First-principles data

Calculations on cubic Zn$_2$Si in Fm-3m ((001)-plane biaxial strain: +2%) with HSE06 (remark: without LO-TO splitting) yield a maximum zone-center phonon frequency (no LO-TO splitting) of 221 cm⁻¹.

Calculations on orthorhombic HfV$_3$CN$_2$ in Imm2 with PBEsol (remark: without LO-TO splitting) yield a maximum zone-center phonon frequency (no LO-TO splitting) of 794 cm⁻¹.

With PBEsol, we obtain for cubic BaSrCdMoO$_6$ in F-43m (remark: without LO-TO splitting) a maximum zone-center phonon frequency (no LO-TO splitting) of 824 cm⁻¹.

Calculations on monoclinic Sr$_2$Cd$_4$AlInSi$_2$ in C2 (1.5 GPa) with r²SCAN (remark: without LO-TO splitting) yield a maximum zone-center phonon frequency (no LO-TO splitting) of 324 cm⁻¹.

With PBEsol, we obtain for Ta4NiIr7 in C2/m (remark: without LO-TO splitting) a maximum zone-center phonon frequency (no LO-TO splitting) of 209 cm⁻¹.

With PBEsol, we obtain for orthorhombic Ag$_4$Cu in Immm (remark: without LO-TO splitting) a maximum zone-center phonon frequency (no LO-TO splitting) of 178 cm⁻¹.

With HSE06, we obtain for orthorhombic KLiCu$_2$Br$_4$ in I222 (-1% uniaxial deformation along [010]) (remark: without LO-TO splitting) a maximum zone-center phonon frequency (no LO-TO splitting) of 299 cm⁻¹.

Calculations on tetragonal Rb$_2$MnCl$_4$Br$_2$ in I4/mmm with PET-OMat-S (machine-learned potential) (remark: without LO-TO splitting) yield a maximum zone-center phonon frequency (no LO-TO splitting) of 327 cm⁻¹.

With HSE06, we obtain for Mg2CoSn in P63/mmc (+1% uniaxial strain along [11-20]) (remark: without LO-TO splitting) a maximum zone-center phonon frequency (no LO-TO splitting) of 294 cm⁻¹.

With r²SCAN, we obtain for trigonal magnesium oxide (MgO) in P3m1 (lattice parameters set to ZnO values) (remark: without LO-TO splitting) a maximum zone-center phonon frequency (no LO-TO splitting) of 684 cm⁻¹. In the lab, unstrained MgO (rocksalt, Fm-3m) shows a highest zone-centre phonon of 396 cm⁻¹ (single crystal, 300 K, infrared spectroscopic ellipsometry).

Calculations on orthorhombic Hg$_2$SSe in Pmn2$_1$ with Stillinger-Weber (force field) (remark: without LO-TO splitting) yield a maximum zone-center phonon frequency (no LO-TO splitting) of 342 cm⁻¹.

Calculations on orthorhombic GaAlNP in Pmc2$_1$ with PET-MAD-S 1.6 (machine-learned potential) (remark: without LO-TO splitting) yield a maximum zone-center phonon frequency (no LO-TO splitting) of 691 cm⁻¹.

With PBEsol, we obtain for tetragonal ZnGa$_2$SnN$_4$ in I-4 (remark: without LO-TO splitting) a maximum zone-center phonon frequency (no LO-TO splitting) of 652 cm⁻¹.

Calculations on cubic nickel orthosilicate (Ni$_2$SiO$_4$) in Fd-3m ((110)-plane biaxial strain: +1.6%) with Hartree-Fock (remark: without LO-TO splitting) yield a maximum zone-center phonon frequency (no LO-TO splitting) of 889 cm⁻¹. Experiment gives unstrained Ni2SiO4 (spinel, Fd-3m) a highest zone-centre phonon of 849 cm⁻¹ (Raman).

Calculations on AuSnSb in P3m1 (at 6 GPa) with HSE12s (remark: without LO-TO splitting) yield a maximum zone-center phonon frequency (no LO-TO splitting) of 141 cm⁻¹.

With PET-OMat-S+D3(BJ) (machine-learned potential), we obtain for cubic Be$_4$SO$_7$ in F-43m (remark: without LO-TO splitting) a maximum zone-center phonon frequency (no LO-TO splitting) of 1131 cm⁻¹.

Calculations on orthorhombic SnGeSi$_2$O$_8$ in Immm with PET-OMAD-S (machine-learned potential) (remark: without LO-TO splitting) yield a maximum zone-center phonon frequency (no LO-TO splitting) of 873 cm⁻¹.

Calculations on Cd2Hg3Te5 in R3m (-2% biaxial strain in the (0001) plane) with r²SCAN (remark: without LO-TO splitting) yield a maximum zone-center phonon frequency (no LO-TO splitting) of 156 cm⁻¹.

With BEEF-vdW, we obtain for rhombohedral InGeTe$_2$ in R-3m ((0001)-plane biaxial strain: +3%) (remark: without LO-TO splitting) a maximum zone-center phonon frequency (no LO-TO splitting) of 125 cm⁻¹.

Calculations on tetragonal Cu2 La1 Sc1 in #123 with PBEsol (remark: without LO-TO splitting) yield a maximum zone-center phonon frequency (no LO-TO splitting) of 205 cm⁻¹.

Calculations on Ca2AgCd in P4/mmm with HSE06 (remark: without LO-TO splitting) yield a maximum zone-center phonon frequency (no LO-TO splitting) of 180 cm⁻¹.

With r²SCAN, we obtain for monoclinic K$_2$GeBr$_4$ in C2/m ((001)-plane biaxial strain: -1%) (remark: without LO-TO splitting) a maximum zone-center phonon frequency (no LO-TO splitting) of 153 cm⁻¹.

With PBEsol, we obtain for tetragonal Pt$_2$Cu$_5$Ni in I4/mmm ((100)-plane biaxial strain: +2%) (remark: without LO-TO splitting) a maximum zone-center phonon frequency (no LO-TO splitting) of 259 cm⁻¹.

Calculations on tetragonal CoPt$_8$ in I4/mmm (+1.5% biaxial strain in (001), no Poisson relaxation) with PBEsol (remark: without LO-TO splitting) yield a maximum zone-center phonon frequency (no LO-TO splitting) of 171 cm⁻¹.